First-principles data

* AsFeHf (Pnma, No. 62), treated as non-magnetic: r2SCAN G-modulus 104 GPa, E-modulus 266 GPa
* RbLuHf2O6 (Ima2): r²SCAN+rVV10 ρ_calc 9.06 g cm⁻³, crystal binding energy relative to isolated atoms 7.11 eV per atom
* Br6MoRu (P4_2/m, No. 84): r²SCAN+rVV10 average volume per atom 27.8 Å³ per atom
* Li2PbRh (F-43m, No. 216): PBEsol, quasi-harmonic to first order αL (directional mean, 300 K, PBEsol) 15.7 ppm/°C, PBEsol mean coefficient of linear thermal expansion (CLTE) between 300 and 1000 K 17.0 ppm/°C, Grüneisen γ (PBEsol, 300 K) 1.51, (∂P/∂T)_V at room temperature from PBEsol 3.56 MPa/K
* GeMnPd (P-62m, No. 189): PBE average volume per atom 15.2 Å³ per atom [measured: volume = 15.17 Å³/atom (diffraction)]
* Ba4LiO12Sb3 (Im-3m, No. 229): PBE net spin moment 0.00 μ_B/atom
* La2MnO4 (I4/mmm): r2SCAN (remark: the magnetic order is undecided) max. atomic moment 3.72 Bohr magnetons, magnetic polarization J 0.00 T, magnitude of the spin polarization at the Fermi level 0.0 %, magnetic energy difference ΔE = E_other − EFM (lowest-energy other order) -1 meV per magnetic atom
* Cl3ScY (C2/m, No. 12): r2SCAN net spin moment 0.00 μ_B/atom
* yttrium hafnate (Cc, No. 9): r2SCAN ρ_calc 7.50 g cm⁻³, crystal binding energy relative to isolated atoms 7.57 eV per atom
* copper(II) hexafluorotitanate (P-1, No. 2): r²SCAN+U ρ_calc 3.70 g cm⁻³, energy above the convex hull of competing phases -25 meV per atom
* Sr2ZnBi2 (Pmmn): HSE06 calculated band gap 0.00 eV
* LiO6SV (Pna2_1, No. 33): r²SCAN+U formation energy from the elements -1.96 eV per atom
* TiCrB2 (Amm2): r2SCAN ρ_calc 5.46 g cm⁻³, energy above the convex hull of competing phases 114 meV per atom, crystal binding energy relative to isolated atoms 5.86 eV per atom, N(EF) 0.17 per eV per atom
* FeIr3Mn6 (I4_1md, No. 109): r2SCAN net spin moment 0.00 μ_B/atom
* ilmenite CoMnO3: PBE+U ρ_calc 5.31 g cm⁻³
* As2BaCoFe (I-4m2, No. 119): r2SCAN formation energy from the elements -0.64 eV per atom
* AgSeTl (P-62m, No. 189): PBE net spin moment 0.00 μ_B/atom
* BMoTi (Cmcm, No. 63): r2SCAN calculated band gap 0.00 eV
* CsKPtP2 (Cmcm): r2SCAN static k value 12.1
* cubic perovskite lanthanum cobalt oxide: r2SCAN calculated min. direct gap 0.49 eV [measured: LaCoO3 (perovskite, R-3c): band gap = 0.5 eV (low-spin state, t2g to eg gap)]
* CaNi3P6 (P2/m, No. 10): r2SCAN formation energy from the elements -0.52 eV per atom
* beryllia (Cmc2_1, No. 36): r2SCAN G-modulus 160 GPa, E-modulus 387 GPa [measured: BeO (P63mc): shear modulus = 161.8 GPa (polycrystal, 298 K), Young's modulus = 400 GPa (ceramic, hot-pressed)]
* B4C2CaMn2 (Imm2, No. 44): a learned potential, on a structure that the potential relaxed and DFT didn't V_MLIP (MLIP-relaxed geometry, not DFT-relaxed) 8.52 Å³ per atom, MLIP formation energy (MLIP-relaxed structure, no DFT relaxation) -0.176 eV per atom, MLP-predicted formation energy with respect to competing phases for a structure relaxed by the MLP only, without DFT 246 meV per atom
* AlC4Sc2Ti (Immm, No. 71): r2SCAN net spin moment 0.00 μ_B/atom
* RaTiO3 (Pma2): r²SCANh calculated band gap 4.90 eV
* VFeSb (P-3m1): PBE max. atomic moment 1.89 Bohr magnetons, magnetic polarization J 0.05 T, magnitude of the spin polarization at the Fermi level 11 %, magnetic energy difference ΔE = E_other − EFM (lowest-energy other order) -72 meV per magnetic atom
* Ba2CeNbO6 (C2/m): r²SCAN+U average volume per atom 16.0 Å³ per atom
* tantalum dioxyfluoride (P4/mmm, No. 123): r²SCAN+rVV10 average volume per atom 15.0 Å³ per atom
* Si3O4F4 (C2): r2SCAN electronic part of the relative permittivity at the r²SCAN level 1.91
* As2CoFeNa (P2_1/m, No. 11): PBE formation energy from the elements -0.28 eV per atom
* CdLuSc (P6_3/mmc, No. 194): r2SCAN net spin moment 0.00 μ_B/atom
* BeScSi2 (P4/nmm, No. 129): PBE incompressibility 97 GPa